Task: estimate the PBE+SOC result for Ga3AlO6 [Cm].
Answer: calculated band gap 2.34 eV
In experiments on Al0.5Ga1.5O3 (alloy, monoclinic beta, C2/m), the band gap is 5.15 eV (film, XPS energy loss onset).

Task: estimate the DFT-PBE result for fluorite MgF₂ (remark: without LO-TO splitting).
Answer: highest zone-center phonon frequency 380 cm-1
In the lab, MgF2 (P42/mnm) shows a highest zone-centre phonon of 515 cm⁻¹ (polarized Raman scattering at room temperature).

Q: What does DFT-PBE give for Ge₂SiN₄ [R3m, No. 160] ((0001) plane strained biaxially by -0.75%)?
A: The hole mass (harmonic mean over directions) is 0.704 m_e, the energy relative to the unstrained cell is 2.209 meV/atom and the mean in-plane stress, positive in tension is -4.756 GPa.

Q: What does GFN1-xTB (tight binding) give for GeSi₂N₄ [Cc, No. 9] ((001) plane strained biaxially by -1%)?
A: The calculated smallest direct gap is 3.829 eV.

Q: What does DFT-PBEsol give for Co₆TiSiGe₅ [P6mm, No. 183] (+0.75% uniaxial strain parallel to [0001])?
A: The density of states within about 0.4 eV of the Fermi level is 0.764 states/eV per atom, the spin polarisation near the Fermi level is -0.70 %, the largest spin moment on one atom is 0.211 μB, the energy relative to the unstrained cell is 0.725 meV/atom and the uniaxial stress, positive in tension is 2.694 GPa.

Task: estimate the PET-OMAD-S+D3(BJ) (machine-learned potential) result for ScGaAl2N4 [P-42m].
Answer: shear modulus (Hill average) 74.03 GPa, Young's modulus (Hill average) 195.7 GPa, elastic constant C11 244.8 GPa, elastic constant C12 148.2 GPa, elastic constant C13 152.8 GPa and elastic constant C33 249.7 GPa

Q: What does DFT-PBE give for a sheet of W2Se3S (+3% uniaxial strain along a shortest lattice vector)?
A: The mean electron effective mass is 0.32 m_e.

Q: What does MACE-MPA-0 (machine-learned potential) give for MnFeCoNi [Pmm2]?
A: The volume is 11.5 Å³/atom.

Task: estimate the PBE+D3(BJ) result for Nb3ReS8 [P-6m2] (at 1.5 GPa).
Answer: density of states within about 0.4 eV of the Fermi level 0.662 states/eV per atom

Q: What does rev-vdW-DF2 give for Ge₂Bi₂Te₅ [R3m, No. 160] ((0001) plane strained biaxially by -1%)?
A: The volume is 31.5 Å³/atom.

Task: estimate the DFT-PBE result for SiCO₄ [P6₃mc, No. 186] (remark: doubtful: it includes the strain energy of another functional's geometry).
Answer: formation energy -1.66 eV/atom

Q: What does HSE06@PBE give for CdI2-type SnSe₂ ((0001) plane strained biaxially by +2%)?
A: The calculated band gap is 0.73 eV.
Experimentally, unstrained SnSe2 (CdI2 type, P-3m1) has a band gap of 0.97 eV (single crystal, 300 K, indirect, forbidden transitions, optical absorption edge).

Q: What does DFT (LDA) give for Mg₂ZrSiO₆ [Pmm2, No. 25] (remark: doubtful: it includes the strain energy of another functional's geometry)?
A: The formation energy is -3.00 eV/atom.

Task: estimate the DFT (LDA) result for ordered Hg₀.₁₂₅Zn₀.₈₇₅Te [Pm, No. 6] ((010) plane strained biaxially by +3%).
Answer: calculated smallest direct gap 0.349 eV

Task: estimate the SevenNet-l3i5 (machine-learned potential) result for CoCuSn₈ [C222, No. 21].
Answer: shear modulus (Hill average) 9.78 GPa, Young's modulus (Hill average) 27.61 GPa, Poisson's ratio (Hill average) 0.412, longitudinal speed of sound in a polycrystal 2.957 km/s, transverse speed of sound in a polycrystal 1.142 km/s and elastic Debye temperature 134.1 K

Task: estimate the DFT-PBE result for NbZrSi2O8 [I-4m2] (+3% biaxial strain in the (110) plane).
Answer: density of states within about 0.4 eV of the Fermi level 0.260 states/eV per atom

Q: What does MACE-MPA-0 (machine-learned potential) give for Zn₃Al₂SnO₈ [Cm, No. 8] (remark: without LO-TO splitting)?
A: The highest zone-center phonon frequency is 647 cm-1.

Task: estimate the DFT-PBEsol result for VTeF₂ [P4/mmm, No. 123] (remark: not the ground state).
Answer: calculated band gap 0.00 eV

Task: estimate the PBE+U result for Rb₂Pd₃CrO₆ [R3̄m, No. 166].
Answer: lattice constant a 6.087 Å and lattice constant c 19.83 Å

Task: estimate the SevenNet-l3i5 (machine-learned potential) result for ZnSc₂Se₂Te₂ [C2, No. 5].
Answer: formation energy -1.01 eV/atom

Q: What does MACE-MPA-0 (machine-learned potential) give for CTiO₄ [F4̄3m, No. 216]?
A: The shear modulus (Hill average) is 25.83 GPa, the Young's modulus (Hill average) is 72.69 GPa, the elastic constant C11 is 152.6 GPa, the elastic constant C12 is 119.6 GPa, the elastic constant C44 is 34.85 GPa and the Poisson's ratio (Hill average) is 0.407.

Task: estimate the DFT-PBEsol result for Li₂VSe₂ [P4̄m2, No. 115].
Answer: lattice constant a 4.161 Å, lattice constant c 5.924 Å, density 3.606 g/cm³, mean distance to the nearest neighbour 2.525 Å, shortest distance from Se to its first shell of neighbours 2.505 Å and longest distance from Se to its first shell of neighbours 2.605 Å

Task: estimate the DFT-PBEsol result for Pb2FeNbO6 [P4/mmm] (-0.8% biaxial strain in the (001) plane).
Answer: net magnetic moment 0.33 μB/atom

Q: What does EAM (force field) give for FeAg [P4/mmm]?
A: The elastic constant C44 is 67.64 GPa.